Relaxed structures from a DFT study of Re on Pb's site in PbS (Fm-3m)

They can include metastable forms and reference structures, such as a clean host or a free molecule. Learned potentials proposed many of the starting structures, and made any amorphous part.

A periodic cell (Pb26ReS27, charge +1, net moment 2 μB), relaxed in DD-RSH-CAM with forces of up to 0.11 eV/Å left:
54
Lattice="8.9129 0 -8.9129 0 8.9129 -8.9129 8.9129 8.9129 0" pbc="T T T"
Pb 11.898 11.887 -17.791
S 8.883 8.888 -15.403
Pb 5.994 8.925 -14.851
Pb 8.957 11.885 -14.851
S 11.866 11.884 -14.88
S 14.842 14.854 -14.934
Pb 11.922 8.926 -14.826
Pb 14.89 11.916 -14.815
Pb 11.945 14.859 -14.803
S 8.853 5.932 -11.921
Pb 5.984 5.96 -11.851
S 5.891 8.892 -11.939
S 11.817 8.906 -11.913
Pb 14.888 8.928 -11.86
S 8.862 11.835 -11.91
S 14.809 11.845 -11.933
Pb 5.972 11.893 -11.863
Pb 11.932 11.917 -11.858
S 11.811 14.854 -11.903
Pb 8.949 2.977 -11.824
Pb 11.928 5.944 -11.84
Pb 2.983 8.927 -11.841
Pb 8.97 8.942 -11.83
Pb 8.957 14.876 -11.816
S 8.878 2.418 -8.953
S 5.915 5.932 -8.976
S 15.316 8.879 -8.972
S 5.92 11.83 -8.968
S 8.876 15.379 -8.959
Pb 6.01 2.977 -8.886
S 11.83 5.929 -8.931
Pb 2.987 5.972 -8.868
Pb 8.975 6.012 -8.859
S 2.429 8.891 -8.95
Pb 6.005 8.941 -8.865
S 8.932 8.933 -8.901
Pb 11.913 8.943 -8.877
S 11.829 11.839 -8.917
Pb 8.963 11.89 -8.87
Pb 6.015 14.871 -8.878
S 5.945 2.945 -6.013
S 8.901 5.925 -6.004
S 2.935 5.956 -5.985
S 5.918 8.906 -6.014
S 11.827 8.928 -6.004
S 8.916 11.838 -6
Pb 3.026 3.001 -5.896
Pb 5.996 5.943 -5.907
Pb 0.053 5.972 -5.934
Pb 8.957 8.945 -5.921
S 2.904 2.945 -2.974
S 5.889 5.933 -3.029
S 8.858 8.88 -2.516
Re 8.886 8.903 -0.032

A periodic cell (Pb26ReS27, charge +1, net moment 4 μB), relaxed in DD-RSH-CAM:
54
Lattice="8.9129 0 -8.9129 0 8.9129 -8.9129 8.9129 8.9129 0" pbc="T T T"
Pb 11.885 11.895 -17.789
S 8.888 8.895 -15.38
Pb 8.958 11.892 -14.864
S 11.868 11.882 -14.878
S 14.846 14.86 -14.935
Pb 5.998 8.924 -14.846
Pb 11.915 8.927 -14.833
Pb 14.895 11.913 -14.82
Pb 11.94 14.857 -14.808
S 8.851 5.95 -11.926
Pb 5.982 5.955 -11.854
S 5.902 8.895 -11.929
S 11.817 8.906 -11.903
Pb 14.888 8.928 -11.86
S 8.86 11.832 -11.921
S 14.809 11.847 -11.934
Pb 5.975 11.891 -11.861
Pb 11.927 11.914 -11.854
S 11.808 14.86 -11.898
Pb 8.947 2.991 -11.813
Pb 2.989 8.925 -11.837
Pb 8.966 8.936 -11.837
Pb 8.957 14.86 -11.816
S 5.909 5.952 -8.979
S 15.303 8.893 -8.962
S 5.911 11.829 -8.97
S 8.876 15.355 -8.957
S 8.884 2.441 -8.947
Pb 6.021 2.991 -8.888
Pb 8.969 5.949 -8.865
S 11.833 5.947 -8.93
Pb 2.985 5.958 -8.867
S 2.451 8.898 -8.943
Pb 5.998 8.936 -8.868
S 8.927 8.922 -8.907
Pb 11.89 8.937 -8.879
S 11.835 11.844 -8.919
Pb 8.96 11.895 -8.872
Pb 6.015 14.857 -8.877
S 5.943 2.946 -6.013
S 8.903 5.942 -6
S 2.94 5.957 -5.98
S 5.929 8.906 -6.014
S 11.832 8.923 -5.999
S 8.915 11.844 -5.994
Pb 3.02 2.996 -5.901
Pb 5.995 5.939 -5.904
Pb 0.053 5.959 -5.936
Pb 8.955 8.939 -5.944
S 2.905 2.946 -2.976
S 5.891 5.94 -3.025
Pb 3.018 5.94 -2.927
S 8.869 8.895 -2.53
Re 8.883 8.899 -0.036

A periodic cell (Pb26ReS27, charge +4, net moment 1 μB), relaxed in DD-RSH-CAM:
54
Lattice="8.9129 0 -8.9129 0 8.9129 -8.9129 8.9129 8.9129 0" pbc="T T T"
Pb 14.882 14.881 -17.815
S 8.893 8.911 -15.385
Pb 8.909 5.962 -14.872
S 11.891 11.868 -14.857
S 14.894 14.88 -14.909
Pb 14.835 11.913 -14.847
Pb 11.898 14.825 -14.847
S 8.888 5.962 -11.865
S 5.956 8.909 -11.886
Pb 8.928 8.917 -11.881
S 11.893 8.914 -11.888
S 8.897 11.858 -11.854
Pb 11.899 11.913 -11.911
S 14.859 11.856 -11.886
Pb 14.854 14.829 -11.894
Pb 8.933 14.882 -11.863
S 11.839 14.879 -11.853
S 8.917 2.427 -8.918
Pb 5.959 2.952 -8.911
Pb 2.963 5.962 -8.925
S 5.97 5.961 -8.946
Pb 8.924 5.982 -8.908
S 11.849 5.964 -8.902
S 2.453 8.911 -8.937
Pb 5.955 8.915 -8.9
S 8.916 8.913 -8.918
Pb 11.877 8.911 -8.934
S 15.38 8.913 -8.903
Pb 8.91 11.845 -8.926
S 5.981 11.86 -8.938
S 11.86 11.863 -8.895
S 8.914 15.399 -8.922
S 5.992 2.945 -5.986
Pb 8.902 2.945 -5.973
S 2.97 5.969 -5.954
S 8.934 5.966 -5.988
Pb 2.957 8.914 -5.966
S 5.939 8.913 -5.952
Pb 8.905 8.91 -5.954
S 11.874 8.916 -5.954
S 8.942 11.861 -5.976
Pb 2.981 2.997 -5.942
Pb 5.935 5.913 -5.926
Pb 14.844 8.913 -5.934
Pb 0.01 2.951 -2.961
Pb 5.936 3 -2.988
Pb 2.996 5.915 -2.988
S 5.938 5.957 -2.982
Pb 5.962 8.914 -2.958
Pb 11.9 8.911 -2.989
S 2.936 2.945 -2.93
S 8.938 8.913 -2.457
Pb 2.95 2.945 -0.018
Re 8.915 8.913 -0.008

A periodic cell (Pb26ReS27, charge +1), relaxed in DD-RSH-CAM:
54
Lattice="8.9129 0 -8.9129 0 8.9129 -8.9129 8.9129 8.9129 0" pbc="T T T"
S 8.991 8.956 -15.308
S 11.95 11.891 -14.806
S 14.938 14.895 -14.844
Pb 8.882 8.846 -11.968
Pb 11.835 11.87 -11.928
Pb 14.804 14.809 -11.946
S 8.941 6.012 -11.821
S 6.024 8.899 -11.819
S 11.919 8.926 -11.798
S 8.965 11.905 -11.793
S 14.929 11.873 -11.835
S 11.906 14.898 -11.816
Pb 11.786 2.927 -8.962
Pb 8.863 5.831 -8.985
Pb 5.876 8.868 -8.961
Pb 11.808 8.877 -8.979
Pb 8.855 11.712 -8.989
Pb 14.844 11.821 -8.977
Pb 11.785 14.844 -8.962
S 8.965 2.494 -8.857
S 6.045 6.015 -8.902
S 11.914 6.032 -8.872
Re 0.039 8.914 -8.907
S 8.901 8.854 -8.941
S 15.431 8.943 -8.89
S 2.54 8.957 -8.865
S 6.037 11.894 -8.884
S 11.906 11.901 -8.862
S 8.962 15.41 -8.888
Pb 8.876 14.838 -6.056
Pb 8.875 2.916 -6.048
Pb 5.898 5.899 -5.988
Pb 11.853 5.922 -5.99
Pb 8.864 8.849 -6.028
Pb 2.911 8.902 -6.016
Pb 14.845 8.883 -6.021
Pb 11.827 11.849 -6.006
Pb 5.913 11.865 -6.004
S 6.024 2.962 -5.918
S 3.034 5.985 -5.905
S 8.979 6.016 -5.944
S 6.053 8.914 -5.922
S 11.956 8.929 -5.899
S 8.98 11.897 -5.919
Pb 5.893 2.953 -3.033
Pb 2.942 5.903 -3.029
Pb 8.867 5.929 -2.98
Pb 5.926 8.877 -2.998
Pb 11.826 8.887 -3.002
Pb 8.865 11.811 -2.999
S 3.013 2.968 -2.904
S 5.981 5.946 -2.941
S 8.96 8.951 -2.417
Pb 5.942 5.941 -0.058

A periodic cell (Pb26ReS27, charge +1, net moment 2 μB), relaxed in DD-RSH-CAM:
54
Lattice="8.9129 0 -8.9129 0 8.9129 -8.9129 8.9129 8.9129 0" pbc="T T T"
S 8.985 8.935 -15.311
S 14.937 14.871 -14.857
S 11.951 11.883 -14.809
Pb 8.879 8.875 -11.923
Pb 11.835 11.876 -11.936
S 14.907 11.863 -11.85
Pb 14.807 14.815 -11.946
S 8.926 5.988 -11.838
S 6.013 8.89 -11.832
S 11.923 8.914 -11.821
S 8.941 11.896 -11.827
S 11.898 14.875 -11.821
Pb 8.869 5.925 -8.974
Pb 5.919 8.875 -8.962
Pb 11.835 8.878 -8.979
Pb 8.858 11.81 -8.985
Pb 14.845 11.843 -8.976
Pb 11.816 14.841 -8.959
S 8.96 2.451 -8.878
S 6.016 5.978 -8.918
S 11.926 5.996 -8.869
Re 0.041 8.917 -8.888
S 2.532 8.94 -8.863
S 8.902 8.885 -8.94
S 15.406 8.921 -8.892
S 6.009 11.883 -8.903
S 11.92 11.887 -8.861
S 8.96 15.391 -8.888
Pb 8.876 2.941 -6.032
Pb 5.903 5.901 -5.99
Pb 11.857 5.925 -5.985
Pb 2.945 8.892 -5.984
Pb 8.862 8.876 -6.007
Pb 14.853 8.889 -6.005
Pb 5.905 11.872 -6.003
Pb 11.844 11.856 -5.995
Pb 8.883 14.838 -6.026
S 6.03 2.961 -5.932
S 3.033 5.975 -5.901
S 8.978 5.988 -5.925
S 6.025 8.909 -5.92
S 11.95 8.925 -5.897
S 8.985 11.882 -5.915
Pb 5.89 2.957 -3.038
Pb 2.939 5.905 -3.027
S 5.975 5.934 -2.954
Pb 8.877 5.933 -2.992
Pb 5.915 8.892 -3.012
Pb 11.837 8.892 -2.989
Pb 8.865 11.843 -2.995
S 2.999 2.964 -2.901
S 8.953 8.931 -2.436
Pb 2.898 2.947 -0.051
Pb 5.935 5.931 -0.051

A periodic cell (Pb26ReS27, charge -1), relaxed in DD-RSH-CAM with forces of up to 0.11 eV/Å left:
54
Lattice="8.9129 0 -8.9129 0 8.9129 -8.9129 8.9129 8.9129 0" pbc="T T T"
Pb 11.898 11.866 -17.772
S 8.816 8.91 -15.444
Pb 6.005 8.915 -14.857
S 11.836 11.891 -14.907
S 14.822 14.865 -14.924
Pb 8.973 11.859 -14.846
Pb 11.954 14.833 -14.796
S 5.868 8.918 -11.963
S 11.823 8.917 -11.981
S 14.791 11.873 -11.956
S 8.849 5.966 -11.919
S 8.848 11.851 -11.933
S 11.821 14.865 -11.926
Pb 8.973 2.961 -11.766
Pb 6.012 5.969 -11.827
Pb 2.979 8.918 -11.83
Pb 9.011 8.913 -11.808
Pb 14.943 8.934 -11.803
Pb 5.994 11.871 -11.837
Pb 11.937 11.907 -11.829
Pb 8.972 14.866 -11.761
S 8.831 2.434 -8.995
S 5.929 5.96 -8.983
S 2.387 8.931 -9.018
S 15.275 8.881 -9.004
S 5.893 11.837 -8.983
S 11.803 11.883 -8.953
S 8.87 15.336 -8.968
Pb 6.063 2.963 -8.861
Pb 2.995 5.989 -8.855
S 11.839 5.968 -8.948
Re 0.004 8.91 -8.914
S 8.937 8.902 -8.896
Pb 11.972 8.922 -8.873
Pb 8.973 11.851 -8.861
Pb 6.07 14.864 -8.863
Pb 9.003 5.975 -8.825
Pb 6.028 8.909 -8.825
S 5.9 2.956 -6.012
S 8.886 5.933 -5.999
S 2.927 5.958 -5.993
S 5.852 8.915 -6.008
S 11.798 8.933 -6.032
S 8.878 11.855 -6.016
Pb 3.021 2.999 -5.901
Pb 6.014 5.927 -5.89
Pb 0.069 5.987 -5.933
Pb 3.007 8.913 -5.915
Pb 8.962 8.922 -5.86
Pb 6.003 11.902 -5.897
S 2.907 2.959 -3.021
S 5.879 5.949 -3.039
Pb 3.029 5.932 -2.91
S 8.826 8.886 -2.553

A periodic cell (Pb26ReS27, charge -1, net moment 2 μB), relaxed in DD-RSH-CAM:
54
Lattice="8.9129 0 -8.9129 0 8.9129 -8.9129 8.9129 8.9129 0" pbc="T T T"
Pb 11.877 11.892 -17.781
S 8.89 8.913 -15.397
Pb 6.023 8.916 -14.862
Pb 8.963 11.889 -14.871
S 11.873 11.872 -14.872
S 14.849 14.863 -14.921
Pb 14.903 11.911 -14.826
Pb 11.941 14.843 -14.805
Pb 5.972 5.956 -11.864
S 8.85 5.961 -11.934
S 5.898 8.907 -11.937
S 11.838 8.91 -11.918
Pb 5.97 11.881 -11.864
S 8.854 11.86 -11.929
S 14.804 11.865 -11.941
S 11.824 14.863 -11.897
Pb 8.948 2.991 -11.812
Pb 2.973 8.917 -11.809
Pb 8.968 8.92 -11.838
Pb 11.92 11.912 -11.844
Pb 8.954 14.842 -11.809
S 8.875 2.444 -8.955
S 5.904 5.961 -8.981
S 15.295 8.905 -8.979
S 5.902 11.852 -8.976
S 8.871 15.378 -8.964
Pb 6.019 2.993 -8.886
Pb 2.971 5.938 -8.865
Pb 8.956 5.935 -8.878
S 11.855 5.96 -8.919
S 2.433 8.918 -8.941
Pb 5.997 8.919 -8.868
S 8.926 8.913 -8.909
Pb 11.888 8.912 -8.876
Pb 8.957 11.894 -8.876
S 11.855 11.875 -8.915
Pb 6.024 14.837 -8.882
S 5.941 2.954 -6.004
Pb 0.054 5.941 -5.954
S 2.957 5.948 -5.964
S 8.916 5.951 -5.979
S 5.913 8.91 -5.995
S 11.837 8.911 -5.992
S 8.919 11.873 -5.973
Pb 3.024 2.984 -5.895
Pb 5.994 5.923 -5.913
Pb 3.013 8.915 -5.906
Pb 8.956 8.913 -5.946
S 2.914 2.955 -2.978
S 5.887 5.949 -3.032
Pb 3.007 5.924 -2.929
Pb 5.978 8.921 -2.944
S 8.854 8.909 -2.537
Re 8.882 8.911 -0.036
